Calculated properties

formula  space group  system  method  theoretical lowest direct band-gap energy E_dir [eV]  measured
hexagonal zirconium(IV) selenide  P6̄m2, no. 187  2D sheet, 1 ML  r²SCAN+D3(BJ)  1.365  bulk ZrSe2 (P-3m1): smallest direct gap 1.61 eV
FrNa2SbS4  I-42m  -  HSE  3.528  -
monoclinic Si₂CGe(010)  Cm, no. 8  film 10.0 angstroms in thickness  r²SCAN+rVV10  0.846  -
Ba2Nb2O7  C2/m  (110) surface, 18.6 Å film  HSE  5.583  -